First-principles data

crystal & symmetry & system & theory & result & measured \\
\hline
trigonal Y$_{2}$Ge$_{3}$Cl$_{12}$ & P-3, trigonal & - & r2SCAN+D4 & volume per atom 27.8 Å³ per atom & - \\
InSe, doped with 10^17.8 cm⁻³ Cd, grown at 650 °C with anion share 0.9 & - & - & HSE06 defect energies with PBEsol spin-orbit shift & acceptor ionization energy 0.137 eV & - \\
rhombohedral Y$_{2}$Mo$_{4}$Al$_{3}$B$_{6}$ & R-3m, rhombohedral & - & r2SCAN+rVV10 & calculated band gap E$_{g}$ 0.00 eV & - \\
rocksalt LaSb & - & - & DFT-PBE & volume per atom 35.1 Å³ per atom & volume 34.35 Å³/atom (diffraction) \\
tetragonal CaGaSi & I4$_{1}$md, tetragonal & - & DFT-r2SCAN & E$_{f}$ -0.51 eV atom⁻¹ & - \\
rhombohedral Cs$_{20}$K$_{6}$Si$_{6}$O$_{25}$ & R-3, rhombohedral & non-spin-polarized & DFT-r2SCAN & theoretical density 4.10 g/cm^3; cohesive energy (E$_{coh}$) 4.13 eV atom⁻¹ & - \\
trigonal Li$_{3}$YSb$_{2}$ & P-3m1, trigonal & - & DFT-r2SCAN & volume per atom 21.3 Å³ per atom & - \\
hexagonal RbCu$_{2}$Si & P6$_{3}$/mmc, hexagonal & - & DFT-r2SCAN & magnetization M 0.00 μB/atom & - \\
Be-doped GaAs (10^19 cm⁻³) grown at 600 °C with an anion share of 0.5 & - & - & r2SCAN & log10 p (cm^-3) 19.00; thermodynamic supersaturation -0.545 eV & - \\
PtRhO2N & P21/c & (011) surface & DFT-r2SCAN & surface energy 1.85 J m-2 & - \\
tetragonal Zr$_{2}$Si$_{2}$TeS & P4mm, tetragonal & - & r2SCAN+rVV10 & magnetization M 0.00 μB/atom & - \\
V8C7 & Fm-3m & - & r2SCAN+rVV10 & calculated band gap E$_{g}$ 0.00 eV & V8C7 (phase not stated): band gap 0 eV (metallic, no gap) \\